Computed values

cubic PbZrO3 (Pm-3m) | PBEsol | calculated direct band gap: 2.370 eV
Sn2Si (Imm2), at a pressure of 4 GPa | LAK | calculated direct band gap: 1.082 eV
AsF5 (I4/m), at 2 GPa | HSE06@PBE | calculated direct band gap: 6.235 eV
KInSe2 (I-42d), +2% biaxial strain in (001), no Poisson relaxation | PBE | calculated direct band gap: 1.289 eV; vs measured: KInSe2 (C2/c): band gap = 2.71 eV (film, UV/visible spectroscopy)
alpha-quartz SiO2 | MS2 | calculated direct band gap: 6.399 eV; vs measured: SiO2 (P42/mnm): optical gap = 8.75 eV (single crystal, 290 K, optical absorption threshold)
alpha-ZnSO4, biaxially strained by -3% in the (100) plane | HSE06@PBE | calculated direct band gap: 6.140 eV
W3MoO12 (I4mm), +1.5% biaxial strain in the (100) plane | HSE06@PBE | calculated direct band gap: 1.963 eV
KNaNb2O6 (R3) | PBE0 | calculated direct band gap: 6.220 eV